trigonal CoCuSn<sub>2</sub> (P-3m1, no. 164) / LAK / DOS within ~0.4 eV of E<sub>F</sub> 0.588 states/eV per atom
trigonal HfSSe (P3m1, no. 156), isolated sheet, 1-layer / r2SCAN+rVV10 / energy of cleavage 0.29 J m⁻²
monoclinic GaAlS<sub>3</sub> (C2/m, no. 12) / PET-OMAD-S (machine-learned potential) / ΔE<sub>f</sub> -0.88 eV atom⁻¹
GaAlAsSb (Cm) / DFT-PBE / electron effective mass 0.05 m_0
orthorhombic FeNiB (Ima2, no. 46), (010) slab, film 10.0 angstroms in thickness / DFT-PBEsol / average nearest-neighbour interatomic distance 2.040 Å / slab thickness between the outermost nuclei 9.037 Å / min. internuclear distance 1.898 Å
rhombohedral Li<sub>2</sub>TaNbO<sub>6</sub> (R-3, no. 148) / DFT-PBE / theoretical band gap 2.84 eV
In2AlN3 (P3m1), neutral In vacancy (site 3 of 4), 36-atom cell / r2SCAN+rVV10 / theoretical gap between the highest occupied and lowest unoccupied levels 0.071 eV
cubic EuF<sub>2</sub>, (111) slab, film 10.0 angstroms in thickness / DFT-PBEsol (remark: doubtful) / DOS within ~0.2 eV of E<sub>F</sub> 0.377 states/eV per atom / spin polarisation in the vicinity of the Fermi level 87.99 %
monoclinic ordered Si<sub>0.3125</sub>Ge<sub>0.6875</sub> (Pm, no. 6) / DFT (LDA) / V/N 21.0 Å³ per atom
orthorhombic CoTe<sub>2</sub>, cobalt-site nickel, Ni doping level: 12.5% / DFT-PBE / a 5.349 Å / b 6.312 Å / lattice parameter c 3.927 Å / avg. dopant–NN distance (6 neighbors) 2.626 Å / ΔV<sub>atom</sub>/V<sub>atom</sub> 0.507 %
zinc-blende SiGe (F-43m), neutral Ge vacancy, 32-atom cell / DFT-r2SCAN (remark: doubtful: the moment doesn't fit the electron count, so bands are partly filled on this k-mesh) / total magnetic moment per cell 0.667 μ_B / maximum atom-resolved spin moment 0.049 μ_B
tetragonal RbMnSb (P4/nmm, no. 129) / DFT-PBEsol (remark: not the ground state) / a 4.613 Å / lattice parameter c 8.502 Å / volumetric mass density 4.812 g/cm^3 / average nearest-neighbour interatomic distance 3.006 Å / min. internuclear distance 2.712 Å [expt.: a = 4.717 Å (powder, 9.9 K, neutron diffraction)]
monoclinic NaLaAg<sub>2</sub>Zn<sub>2</sub> (Cm, no. 8), (010) slab, film 4.7 angstroms in thickness / DFT-PBE / DOS within ~0.2 eV of E<sub>F</sub> 0.632 states/eV per atom
Zr3Cu2Zn (Fd-3m) / revTPSS / DOS within ~0.4 eV of E<sub>F</sub> 1.000 states/eV per atom
white tin (Sn), (110) slab, film 8.2 angstroms in thickness / LDA (VWN) (remark: doubtful) / DOS within ~0.2 eV of E<sub>F</sub> 0.671 states/eV per atom
hexagonal Sc<sub>2</sub>Al (P6<sub>3</sub>/mmc, no. 194) / DFT-PBE / a 4.895 Å / lattice parameter c 6.156 Å / volumetric mass density 3.039 g/cm^3 / average nearest-neighbour interatomic distance 2.910 Å / min. internuclear distance 2.826 Å [expt.: a = 4.888, c = 6.166 Å (Ni2In type, powder, X-ray diffraction)]
rhombohedral ordered AlAs<sub>0.8</sub>Sb<sub>0.2</sub> (R3m, no. 160), (11-20) slab, film 8.2 angstroms in thickness / DFT-PBEsol / VBM depth below vacuum 5.19 eV
rhombohedral InGaZnO<sub>4</sub> (R3m, no. 160), (11-20) slab, film 6.6 angstroms in thickness / DFT-PBE (remark: doubtful: it includes the strain energy of another functional's geometry) / specific surface energy 1.03 J m⁻²
ZnCl2 (P42/nmc), sheet, 1 layer / vdW-DF-cx / electron affinity (EA) 3.26 eV
NiMoP2 (P63/mmc), Mn substituting for Mo, 1 in 8 / DFT-PBE / DOS within ~0.4 eV of E<sub>F</sub> 0.377 states/eV per atom / spin polarisation in the vicinity of the Fermi level 7.55 % / maximum atom-resolved spin moment 1.852 μ_B
monoclinic Ga<sub>4</sub>Al<sub>2</sub>As<sub>5</sub>N (Pm, no. 6), neutral missing arsenic atom (site 2 of 5), 24-atom cell, μ<sub>i</sub> = μ<sub>i</sub>(pure element) / DFT-r2SCAN / energy of formation 3.23 eV
cubic ordered AuAl<sub>1.25</sub>Ga<sub>0.75</sub> (P-43m, no. 215) / DFT-PBE / bulk modulus B<sub>0</sub> 95 GPa
GeSe2 (P-3m1) / PBE+D3(BJ) / a 3.603 Å / lattice parameter c 5.920 Å / volumetric mass density 5.753 g/cm^3 / average nearest-neighbour interatomic distance 2.575 Å / average interlayer distance d 5.920 Å [expt.: GeSe2 (layered, α-GeS2 type, P21/c): density = 4.39 g/cm³]
orthorhombic SrSnO<sub>3</sub> (Imma, no. 74), oxygen-site nitrogen (3-fold site), 1 of 24 replaced / WC / total magnetic moment per cell 1 μ_B / maximum atom-resolved spin moment 0.700 μ_B